Computed values

We ran GGA-PBEsol on orthorhombic CaSi6N8 (space group Imm2, no. 44) and found that its average volume per atom is 11.8 Å³ per atom. When rhombohedral NiFe (space group R-3m, no. 166) is calculated with LAK, the DOS within ~0.2 eV of E_F is 0.904 states/eV per atom, the mean magnitude of the group velocity on the Fermi surface is 3.729 10⁵ m/s, the spin polarisation of the electronic states near the Fermi level is -72.71 % and the maximum site-projected spin moment is 2.957 Bohr magnetons. In the lab, Fe0.5Ni0.5 (alloy, Fm-3m) shows an ordered moment of 2.54 μB (single crystal, for Fe, 300 K, disordered, neutron scattering). When rhombohedral BiFeAl2O6 (space group R3, no. 146) is calculated with GGA-PBE (remark: not the ground state), the average volume per atom is 10.5 Å³ per atom. We ran GGA-PBEsol on trigonal CdMgS2 (space group P3m1, no. 156) and found that its hole effective mass m_h* harmonically averaged over directions is 0.496 m0. When rhombohedral Bi2S3 (space group R-3m, no. 166) ((0001) biaxial strain, ε = -0.75%) is calculated with optB88-vdW, the average volume per atom is 26.8 Å³ per atom. In the lab, unstrained Bi2S3 (Pnma) shows a volume of 25.11 Å³/atom (diffraction). When trigonal In3ScAl2N6 (space group P31m, no. 157) (-1.6% uniaxial deformation along [11-20]) is calculated with AM05, the average volume per atom is 13.6 Å³ per atom. When rhombohedral Ni3Ru (space group R-3m, no. 166) is calculated with DFT-LDA, the DOS within ~0.2 eV of E_F is 1.782 states/eV per atom, the mean magnitude of the group velocity on the Fermi surface is 2.267 10⁵ m/s, the spin polarisation of the electronic states near the Fermi level is -26.90 % and the maximum site-projected spin moment is 0.417 Bohr magnetons. When tetragonal MnFe (space group P4/mmm, no. 123) (lattice fixed to that of MnGa) is calculated with GGA-PBE, the DOS within ~0.2 eV of E_F is 1.381 states/eV per atom, the mean magnitude of the group velocity on the Fermi surface is 2.798 10⁵ m/s, the spin polarisation of the electronic states near the Fermi level is -15.31 %, the maximum site-projected spin moment is 3.207 Bohr magnetons, the polarization-averaged intraband plasma energy is 5.587 eV and the Drude ħω_p (ab-plane component) is 5.774 eV.